{"formula": "GaAlAs₂", "sg": "P3m1", "xc": "PBE+D3", "remark": "without LO-TO splitting", "top optical phonon [cm⁻¹]": 353}
{"formula": "NaNO3", "sg": "R3m", "xc": "DFT (PBE)", "remark": "without LO-TO splitting", "top optical phonon [cm⁻¹]": 1349, "observed": "NaNO3 (R-3c): highest zone-centre phonon 1384 cm⁻¹ (powder, film, micro-Raman)"}
{"formula": "ZrTi2", "sg": "P6/mmm", "case": "+1.5% biaxial strain in the (0001) plane", "xc": "DFT (PBEsol)", "remark": "without LO-TO splitting", "top optical phonon [cm⁻¹]": 188}
{"formula": "HgZn₂SeTe₂", "sg": "P3m1", "xc": "Stillinger-Weber (force field)", "remark": "without LO-TO splitting", "top optical phonon [cm⁻¹]": 293}